orthorhombic Cu2NiSn(001) surface (Cmcm, #63), 4.3 Å thick layer by DFT-PBE → mean density of states in a window of roughly ±0.2 eV centred on E_F 0.614 states/eV per atom
spinel cadmium chromium selenide (Fd-3m, #227) by DFT (LDA) → maximum site-projected spin moment 3.286 μB
CuPt-ordered InGaAs2(11-20) surface, 4.2 Å thick layer by HSEsol → computed band-gap energy 2.19 eV [expt.: Ga0.5In0.5As (alloy): band gap = 0.8 eV (polycrystal, 100 K, direct, n = 5e16 to 2.5e18 cm-3, photoconductivity)]
trigonal Pt4O4Se3S (P3m1, #156) by rVV10 → elastic stiffness constant C44 32.46 GPa, largest normal-mode wavenumber at the simulation cell's Brillouin-zone center 399.1 cm-1, PtOSe–PtOS mixing energy (P3m1 endmembers as reference) -0.036 meV/atom
orthorhombic ZrTiO4 (zirconium titanate) (Pmn21, #31), (100) face, 3.9 Å thick layer by PBE+U → E_vac − E_VBM 7.28 eV
trigonal In6Sb3PAs2 (P3m1, #156) by DFT (LDA) → volume per atom 30.2 Å³/atom
monoclinic Ga2AsP(010) surface (Cm, #8), 17.6 Å thick layer by HSE06@PBE → computed minimum direct band gap 2.065 eV [expt.: GaP0.5As0.5 (alloy, F-43m): smallest direct gap = 2.04 eV (polycrystal, 1e+17 carriers per cm³, 300 K, electroreflectance)]
Cu (copper), (001) face, 21.7 Å thick layer by rVV10 → mean density of states in a window of roughly ±0.2 eV centred on E_F 0.301 states/eV per atom
Fe2S3O12 (R-3) by DFT-PBEsol → formation energy from the elements -1.39 eV/atom [expt.: formation enthalpy = -2583 kJ/mol (298.15 K)]
silver(I) iodide-IV by PBE+D3(BJ) → volume per atom 30.2 Å³/atom [expt.: AgI (P6mm): volume = 34.45 Å³/atom (diffraction)]
HgZn7SeS7 (Pm) by DFT-PBE → density 4.666 g/cc, mean distance to the closest neighbouring atom 2.377 angstrom, unit-cell parameter a 6.800 angstrom, lattice parameter b 3.911 angstrom, c lattice constant 12.87 angstrom, angle between the a and c axes of the conventional cell 90.01 deg
argutite (germania), (100) face, 8.9 Å thick layer by DFT-PBE → mean distance to the closest neighbouring atom 1.877 angstrom, distance between the top and bottom atomic planes of the slab 8.712 angstrom, shortest nearest-neighbor distance 1.845 angstrom
diamond (carbon) by DFT-PBE → volume per atom 5.7 Å³/atom [expt.: volume = 5.67 Å³/atom (303 K, diffraction)]
trigonal LuF3 (lutetium trifluoride) (P-3c1, #165), neutral Lu vacancy (V_{Lu}), 24-site supercell, μ_F at the F-rich limit by DFT-PBE → E_form 2.37 eV
rock-salt zirconium mononitride(110) surface, 4.8 Å thick layer by PET-MAD-S 1.6 (machine-learned potential) → γ_surf 2.90 J m⁻²
rhombohedral LaBiAl2O6 (R3, #146) by MACE-MPA-0 (machine-learned potential) → shear modulus (VRH average) 91.13 GPa, E_VRH 228.4 GPa, largest normal-mode wavenumber at the simulation cell's Brillouin-zone center 704.9 cm-1, BiAlO3–LaAlO3 mixing energy (R3c endmembers as reference) 12.17 meV/atom, Voigt-Reuss-Hill Poisson ratio ν_VRH 0.253, aggregate compressional wave velocity V_P 6.155 km/s
orthorhombic FeCoPt (Imm2, #44) by EAM (force field) (remark: without LO-TO splitting) → maximum zone-center phonon frequency (no LO-TO splitting) 255 cm-1
rhombohedral LiGaTe2 (lithium gallium telluride) (R3m, #160), (11-20) face, 6.5 Å thick layer by PET-OMat-S (machine-learned potential) → γ_surf 0.20 J m⁻²
monoclinic MgCd4Zn3O8 (Pm, #6) by DFT-r2SCAN → unit-cell parameter a 8.131 angstrom, lattice parameter b 3.395 angstrom, c lattice constant 8.142 angstrom, angle between the a and c axes of the conventional cell 95.20 deg
baddeleyite-type TaNO, substitutional Ge impurity at the N site (Ge_{N}), sublattice concentration 1/8 by DFT-PBEsol (remark: doubtful: it includes the strain energy of another functional's geometry) → substitution energy 8.08 eV
tetragonal Sr2TiSnO6 (P4/mmm, #123) by DFT-PBE → density 5.582 g/cc, mean distance to the closest neighbouring atom 2.154 angstrom, unit-cell parameter a 5.681 angstrom, c lattice constant 4.035 angstrom, average nearest-neighbor distance around Sr (CN = 12) 2.845 angstrom
monoclinic WMoS2Te2 (Cm, #8) by PBE+D3(BJ) → volume per atom 20.5 Å³/atom
fcc cobalt(110) surface, 13.7 Å thick layer by DFT-PBEsol → total magnetic moment per atom 1.70 μ_B/atom
orthorhombic Ga3AsSb2(100) surface (Imm2, #44), 8.6 Å thick layer by DFT-r2SCAN → conduction band minimum below the vacuum level 3.97 eV
trigonal WMoSe3Te (P3m1, #156), substitutional P impurity at the Te site (P_{Te}), sublattice concentration 1/4 by rev-vdW-DF2 (remark: doubtful: the moment doesn't fit the electron count, so bands are partly filled on this k-mesh) → computed widest band gap in the vicinity of the Fermi level 0.603 eV, computed HOMO-LUMO gap 0.000 eV
monoclinic MgCd2S2Se (Cm, #8), neutral Mg vacancy (V_{Mg}), 24-atom supercell, -2.4% in-plane biaxial strain, (11-20)-oriented in the ordered crystal's frame, pure-element reservoirs by DFT-PBEsol → E_form 5.38 eV
cubic TiNbCo4 (F-43m, #216), substitutional vanadium impurity at the Nb site, sublattice concentration 1/4 by DFT-PBEsol (remark: doubtful) → total magnetic moment per cell 4.542 μB, maximum site-projected spin moment 0.305 μB
tetragonal BaTiO3 (P4mm), neutral Ba vacancy, 40-atom cell by r2SCANh → computed widest band gap in the vicinity of the Fermi level 2.296 eV, computed HOMO-LUMO gap 0.000 eV, maximum site-projected spin moment 0.163 μB [expt.: undoped BaTiO3 (tetragonal, P4mm): band gap = 3.2 eV (approximate)]
trigonal S (sulphur) (P3221, #154) by rev-vdW-DF2 → electron effective mass m* 1.28 m_0
tetragonal In3GaAl2Sb6 (P-4m2, #115), substitutional Ge impurity at the In site (Ge_{In}) (site 1 of 2), sublattice concentration 1/6 by DFT-r2SCAN (remark: doubtful) → substitution energy 1.24 eV
Ta2WMoC4 (Amm2), neutral Ta vacancy (site 1 of 2), 24-atom cell, from the pure elements by DFT-PBEsol → E_form 5.19 eV
monoclinic Al4P2AsSb(010) surface (Cm, #8), 10.1 Å thick layer by PET-OMat-S (machine-learned potential) → γ_surf 0.64 J m⁻²